Calculated properties

Mg2Hf2GeO8 (C2) by r2SCAN+D3(BJ)-ATM -> volume 11.8 A^3/atom
CsCaP (cesium calcium phosphide) (P4/nmm) by PBEsol+D3 -> calculated minimum direct band gap 1.808 eV
ZnPt intermetallic (Pm-3m) by DFT (PBEsol) -> volume 14.0 A^3/atom [observed: ZnPt (P4/mmm): volume = 14.40 Å³/atom (diffraction)]
TiCl3 (titanium chloride) (R-3), P = 3 GPa by TASK -> density of states within about 0.2 eV of the Fermi energy 0.570 states/eV per atom, spin polarization around the Fermi energy 100 %, maximum local spin moment 0.918 μ_B
Heusler MnCo2Si (Fm-3m), +1% biaxial (001) strain at constant perpendicular cell length by PET-OMat-S (machine-learned potential) (remark: without LO-TO splitting) -> highest phonon wavenumber at q = 0 (without LO–TO splitting) 292 1/cm
CaMgTl2I6 (calcium magnesium thallium iodide) (Pm) by vdW-DF3-opt1 -> volume 38.1 A^3/atom
Rb2K3AgO2Te (Pmm2), biaxially strained by +2% in the (100) plane by DFT (PBEsol) -> elastic strain energy 3.811 meV per atom, average in-plane stress (tensile positive) 0.943 GPa
Ba2CuAuO4 (P4/mmm), -3% biaxial strain in the (100) plane by DFT (PBEsol) -> density of states within about 0.2 eV of the Fermi energy 0.668 states/eV per atom, spin polarization around the Fermi energy -18.25 %, maximum local spin moment 0.108 μ_B, elastic strain energy 14.15 meV per atom, average in-plane stress (tensile positive) -4.701 GPa